Simulation summary

| compound | symmetry | system | theory | remark | result | measured |
|---|---|---|---|---|---|---|
| cubic molybdenum antimonide (Mo₃Sb₇) | Im3̄m | - | DFT-PBE | doubtful | electronic DOS in a window of about ±0.4 eV centered on the Fermi energy 0.722 states/eV per atom | - |
| monoclinic magnesium mercury telluride (MgHgTe₁₀) | C2/m | at 4 GPa | DFT-PBEsol | - | electronic DOS in a window of about ±0.4 eV centered on the Fermi energy 0.394 states/eV per atom | - |
| PdPt2Te3 | Cmc21 | -2% biaxial strain in the (001) plane | DFT-PBE | - | electronic DOS in a window of about ±0.4 eV centered on the Fermi energy 0.523 states/eV per atom; mean in-plane stress σ∥ (positive = tensile) -3.027 GPa | - |
| monoclinic tantalum tungsten nitride (TaW₅N₆) | Pm | +1.6% biaxial strain in the (001) plane | DFT (r2SCAN) | - | electronic DOS in a window of about ±0.4 eV centered on the Fermi energy 0.450 states/eV per atom; E_strain 9.199 meV/atom; mean in-plane stress σ∥ (positive = tensile) 8.859 GPa | - |
| Sn3ReS4Se4 | P3m1 | at 4 GPa | DFT (r2SCAN) | - | electronic DOS in a window of about ±0.4 eV centered on the Fermi energy 0.321 states/eV per atom | - |
| trigonal tantalum tungsten molybdenum sulfide (TaW₂MoS₈) | P3m1 | +1.5% uniaxial strain along [1-100] | PBE+D3(BJ) | - | electronic DOS in a window of about ±0.4 eV centered on the Fermi energy 0.173 states/eV per atom; E_strain 2.555 meV/atom; uniaxial tensile stress (negative in compression) 3.168 GPa | - |
| rhombohedral FePt intermetallic | R3̄m | spins alternating (10-11) planes | DFT-PBEsol | - | electronic DOS in a window of about ±0.4 eV centered on the Fermi energy 1.171 states/eV per atom; maximum spin magnetic moment on a single atom 2.664 μ_B; energy relative to the ferromagnetically initialized state 85.92 meV per Fe atom | FePt (P4/mmm): ordered moment = 2.8 μB (for Fe) |
| trigonal SnSi₃C₂Ge₂ | P3m1 | +2% biaxial strain in the (0001) plane | GFN1-xTB (tight binding) | - | electronic DOS in a window of about ±0.4 eV centered on the Fermi energy 0.106 states/eV per atom; E_strain 7.866 meV/atom; mean in-plane stress σ∥ (positive = tensile) 3.558 GPa | - |
| trigonal W₃TaS₇Se | P3m1 | - | optB86b-vdW | - | electronic DOS in a window of about ±0.4 eV centered on the Fermi energy 0.177 states/eV per atom | - |
| ZrWB4 | P-6m2 | - | DFT (r2SCAN) | - | electronic DOS in a window of about ±0.4 eV centered on the Fermi energy 0.179 states/eV per atom | - |
| tetragonal YCu₄Al₈ intermetallic | I4/mmm | -1% biaxial strain in the (100) plane | DFT-PBE | - | electronic DOS in a window of about ±0.4 eV centered on the Fermi energy 0.271 states/eV per atom; E_strain 2.026 meV/atom | - |
| tetragonal VMgPCl | P4/mmm | - | LDA (VWN) | doubtful | electronic DOS in a window of about ±0.4 eV centered on the Fermi energy 0.762 states/eV per atom | - |
| hexagonal lithium cobalt phosphide (LiCo₆P₄) | P6̄m2 | +4.5% biaxial strain in the (10-10) plane | revTPSS | - | electronic DOS in a window of about ±0.4 eV centered on the Fermi energy 0.611 states/eV per atom; E_strain 51.25 meV/atom; mean in-plane stress σ∥ (positive = tensile) 15.80 GPa | - |
| monoclinic Mo₃TaS₇Te | Cm | - | r2SCAN+D3(BJ) | - | electronic DOS in a window of about ±0.4 eV centered on the Fermi energy 0.232 states/eV per atom | - |
| hexagonal titanium cobalt germanide (TiCo₆Ge₆) | P6/mmm | +2% biaxial strain in the (11-20) plane, other dimensions held | DFT-PBE | - | electronic DOS in a window of about ±0.4 eV centered on the Fermi energy 0.929 states/eV per atom; E_strain 13.84 meV/atom; mean in-plane stress σ∥ (positive = tensile) 7.598 GPa | - |
| orthorhombic cobalt nickel silicide (Co₂Ni₃Si₁₀) | Immm | +3% uniaxial strain along [100] | DFT (r2SCAN) | doubtful: the average over energy may be far from the value at the Fermi level itself, and can even change the other way | electronic DOS in a window of about ±0.4 eV centered on the Fermi energy 0.157 states/eV per atom | - |
| orthorhombic hafnium niobium oxide (HfNb₃O₈) | C222 | - | DFT (r2SCAN) | - | electronic DOS in a window of about ±0.4 eV centered on the Fermi energy 0.425 states/eV per atom | - |
| tetragonal TiTa₂Co₉ intermetallic | P4/mmm | at 10 GPa | DFT-PBEsol | - | electronic DOS in a window of about ±0.4 eV centered on the Fermi energy 1.085 states/eV per atom | - |
| trigonal Pd₅Hg intermetallic | P3m1 | -0.5% biaxial strain in the (11-20) plane | DFT-PBE | doubtful | electronic DOS in a window of about ±0.4 eV centered on the Fermi energy 1.228 states/eV per atom | - |
| trigonal Mo₃Si₅C₈ | P3m1 | - | DFT-PBEsol | - | electronic DOS in a window of about ±0.4 eV centered on the Fermi energy 0.406 states/eV per atom | - |
| cubic FeBaO₃ | Pm3̄m | spins alternating (111) planes | BLYP | - | electronic DOS in a window of about ±0.4 eV centered on the Fermi energy 0.350 states/eV per atom; maximum spin magnetic moment on a single atom 2.997 μ_B; energy relative to the ferromagnetically initialized state 205.3 meV per Fe atom | - |
| cubic lanthanum ruthenium phosphide (LaRu₄P₁₂) | Im3̄ | -1% uniaxial strain along [001] | rev-vdW-DF2 | - | electronic DOS in a window of about ±0.4 eV centered on the Fermi energy 0.202 states/eV per atom | - |
| Bi3Fe2AlO9 | Cmmm | - | DFT (r2SCAN) | - | electronic DOS in a window of about ±0.4 eV centered on the Fermi energy 0.273 states/eV per atom; degree of spin polarisation around EF -27.41 %; maximum spin magnetic moment on a single atom 3.587 μ_B | - |
| rhombohedral sodium niobium sulfide (Na₂Nb₃S₆) | R32 | - | DFT-PBEsol | doubtful | electronic DOS in a window of about ±0.4 eV centered on the Fermi energy 0.296 states/eV per atom | - |
| monoclinic NbCrAs₂Cl₂ | P2/m | - | DFT (LDA) | - | electronic DOS in a window of about ±0.4 eV centered on the Fermi energy 0.678 states/eV per atom; maximum spin magnetic moment on a single atom 1.869 μ_B | - |
| tetragonal Hf₂VRh intermetallic | P4/mmm | P4/mmm order with 33% unlike pairs | LAK | - | electronic DOS in a window of about ±0.4 eV centered on the Fermi energy 0.962 states/eV per atom | - |
| rhombohedral Fe₂Pt₃ intermetallic | R3̄m | spins ferromagnetic | PW91 | - | electronic DOS in a window of about ±0.4 eV centered on the Fermi energy 1.084 states/eV per atom; degree of spin polarisation around EF -13.60 %; maximum spin magnetic moment on a single atom 2.558 μ_B | - |
| NbMo2TaS8 | P-6m2 | at 2 GPa | GFN1-xTB (tight binding) | - | electronic DOS in a window of about ±0.4 eV centered on the Fermi energy 0.441 states/eV per atom | - |
| V4ZnC3 | P63/mmc | - | TPSS | - | electronic DOS in a window of about ±0.4 eV centered on the Fermi energy 0.520 states/eV per atom | - |
| monoclinic titanium vanadium tantalum oxide (TiV₂TaO₈) | Pm | - | DFT-PBE | - | electronic DOS in a window of about ±0.4 eV centered on the Fermi energy 0.337 states/eV per atom; degree of spin polarisation around EF 97.82 %; maximum spin magnetic moment on a single atom 1.428 μ_B | - |
| tetragonal ruthenium iridium oxide (RuIrO₄) | P4̄2₁m | -3% biaxial strain in the (110) plane | DFT-PBEsol | - | electronic DOS in a window of about ±0.4 eV centered on the Fermi energy 0.473 states/eV per atom; E_strain 47.65 meV/atom; mean in-plane stress σ∥ (positive = tensile) -25.31 GPa | - |
| orthorhombic bismuth vanadium telluride (BiVTe₄) | Pmn2₁ | - | DFT (LDA) | - | electronic DOS in a window of about ±0.4 eV centered on the Fermi energy 0.630 states/eV per atom; degree of spin polarisation around EF 38.75 %; maximum spin magnetic moment on a single atom 1.287 μ_B | - |